- Bi2CaO6 (space group P-31m, #162), biaxially strained by -0.5% in the (10-10) plane: mBJ mean electron mass 0.56 electron masses
- USbBi (space group P4/nmm, #129): GGA-PBEsol volume 27.3 Å³ per atom
- Al2SSeTe (space group Cm), on the lattice of Ga2SSeTe: r²SCAN bulk modulus 31 GPa
- HgCs2Se2 (space group C2/m, #12), biaxially strained by +2.4% in the (001) plane: rVV10 calculated smallest direct gap 1.394 eV [measured: HgCs2Se2 (Pbam): optical gap 3.0 eV (at an unstated temperature, by diffuse reflectance, on a powder)]
- Ni3Pt5 (space group I-4m2, #119): GGA-PBEsol density 17.77 g/cm³, mean distance to the nearest neighbour 2.639 Å, lattice constant a 3.765 Å, lattice constant c 15.18 Å, mean distance from the Pt site to its 12 nearest neighbours 2.675 Å
- VZrHf2N4 (space group Pmmm, #47), keeping the Hf2ZrTiN4 lattice: MS1 net moment 0.27 μB per atom
- FrCrF6 (space group R-3m), no spin: vdW-DF2 (remark: doubtful: it includes the strain energy of another functional's geometry) energy relative to the ferromagnetic start 230.5 meV per Cr atom
- TiSHCl (space group R3m, #160), biaxially strained by +0.8% in the (0001) plane: HSE06+D3 calculated band gap 2.11 eV
- CsY2H7 (space group Cmmm): SevenNet-l3i5 (machine-learned potential) volume 16.7 Å³ per atom
- VS2 (space group P42/mnm, #136): PBEsol+DMFT largest lasting moment of a d shell in the paramagnet 0.408 μB, largest instantaneous moment of a d shell 1.827 μB, mass enhancement of the quasiparticles 1.415
- HfTi4SiN2 (space group P-6m2, #187): HSE12s volume 13.3 Å³ per atom
- Cu5Ti (space group F-43m, #216), +0.5% [110] uniaxial strain: HISS calculated band gap 0.00 eV